{"compound": "ordered K1.5Na1.5Bi", "space_group": "#129", "method": "r²SCAN+rVV10", "cell volume per atom [Å^3/atom]": 31.9}
{"compound": "Ge3Te2", "space_group": "#164", "method": "r²SCAN+rVV10", "cell volume per atom [Å^3/atom]": 28.1}
{"compound": "CaAlZr6N8", "space_group": "P3m1", "method": "r2SCAN", "cell volume per atom [Å^3/atom]": 12.2}
{"compound": "LuBO3", "space_group": "Cmcm", "method": "r2SCAN", "cell volume per atom [Å^3/atom]": 10.4, "expt.": "LuBO3 (R-3c): volume = 11.31 Å³/atom (diffraction)"}
{"compound": "W3Si2O13", "space_group": "#148", "method": "r2SCAN", "cell volume per atom [Å^3/atom]": 14.4}
{"compound": "Pt5AlI2", "space_group": "#139", "method": "r²SCAN+D4", "cell volume per atom [Å^3/atom]": 20.2}
{"compound": "Zn2SiS2", "space_group": "P3m1", "method": "r2SCAN", "cell volume per atom [Å^3/atom]": 19.8}
{"compound": "LuTe2S", "space_group": "#63", "method": "r²SCAN+rVV10", "cell volume per atom [Å^3/atom]": 26.0}
{"compound": "Se9S", "space_group": "#152", "method": "r²SCAN+rVV10", "cell volume per atom [Å^3/atom]": 26.6}
{"compound": "NiAs-type PtSn", "space_group": "#194", "method": "r2SCAN", "cell volume per atom [Å^3/atom]": 20.3, "expt.": "volume = 19.91 Å³/atom (diffraction)"}
{"compound": "As2S3", "space_group": "#206", "method": "r²SCAN+rVV10", "cell volume per atom [Å^3/atom]": 24.3, "expt.": "As2S3 (P21/c): volume = 23.14 Å³/atom (diffraction)"}
{"compound": "TiTa2", "space_group": "#164", "method": "r²SCAN+D4", "cell volume per atom [Å^3/atom]": 17.7}
{"compound": "K2Te2", "space_group": "#55", "method": "r²SCAN+rVV10", "cell volume per atom [Å^3/atom]": 34.7, "expt.": "K2Te2 (P63/mmc): volume = 42.70 Å³/atom (diffraction)"}
{"compound": "ordered FeSe1.5S0.5", "space_group": "#4", "method": "r²SCAN+rVV10", "cell volume per atom [Å^3/atom]": 15.1}
{"compound": "Cu2ZnGaAlSe5", "space_group": "#1", "method": "r2SCAN", "cell volume per atom [Å^3/atom]": 21.9}
{"compound": "Ca4GeTe5", "space_group": "R-3m", "method": "r²SCANh", "cell volume per atom [Å^3/atom]": 31.4}